With vdW-DF2, we obtain for CsOH in Cmc21 a mean atomic volume of 20.6 Å3/atom.
Calculations on Ba3Bi2TeO9 in P-3c1 (with r2SCAN cell and atomic positions) with DD-RSH-CAM with spin-orbit coupling yield a theoretical band gap of 2.86 eV.
With PBE0, we obtain for ErBiW2O9 in Pnma (remark: 4f levels left out) a theoretical band gap of 4.99 eV.
Calculations on calcite-type MgCO3 with rVV10 yield a mean atomic volume of 9.5 Å3/atom. In experiments on it, the volume is 9.31 Å³/atom (diffraction).
With GGA-PBEsol, we obtain for NbF5 in C2/m (remark: it relaxed far from the starting structure) a mean atomic volume of 18.9 Å3/atom. Experimentally, it has a volume of 14.72 Å³/atom (diffraction).
With revPBE, we obtain for ZrGeO4 in I41/a a theoretical band gap of 3.74 eV.
With SCAN, we obtain for orthorhombic ZnSb in Pbca an isotropic modulus of rigidity of 33.4 GPa, a polycrystalline Young's modulus E of 83.7 GPa, a polycrystalline Poisson's ratio ν of 0.251, a c11 of 98.3 GPa, a c12 of 34.0 GPa and a c13 of 34.6 GPa. In experiments on ZnSb (Pbca), the shear modulus is 30.6 GPa (polycrystal, 295 K, from ultrasonic speeds and density), the Young's modulus is 80.6 GPa (single crystal, 300 K, Hill average of ultrasonic elastic constants) and the Poisson's ratio is 0.253 (single crystal, 300 K, Hill average of ultrasonic elastic constants).
With r2SCANh, we obtain for marcasite-type OsP2 in Pnnm a theoretical lowest direct bandgap of 1.80 eV.
With MS2, we obtain for rock-salt LaS in Fm-3m a TO(Γ) frequency of 262 cm^-1.
Calculations on Ag2CrO4 in Pnma with r2SCAN0 yield an E_f of -0.93 eV per atom. In experiments on Ag2CrO4 (Pnma), the formation enthalpy is -712 kJ/mol (298 K).
With HSE06 hybrid DFT, we obtain for CeRhIn5 in P4/mmm a mean atomic volume of 23.7 Å3/atom.
Calculations on cubic BaZrO3 in Pm-3m with r2SCAN meta-GGA yield an E_f of -3.58 eV per atom. Experimentally, it has a formation enthalpy of -1780 kJ/mol (298 K, Barin's thermochemical tables).
With BEEF-vdW, we obtain for Ni2NbAl in Fm-3m a mean atomic volume of 13.6 Å3/atom.
With r2SCAN+D3, we obtain for TeCl4 in C2/c a theoretical lowest direct bandgap of 3.33 eV.
With r2SCANh, we obtain for rock-salt EuS a theoretical band gap of 0.00 eV. Experiment gives it an optical gap of 1.64 eV (NaCl structure, 300 K, absorption edge, optical absorption).
Calculations on CsYTe3O8 in R-3 with r2SCAN0 yield a theoretical lowest direct bandgap of 5.80 eV.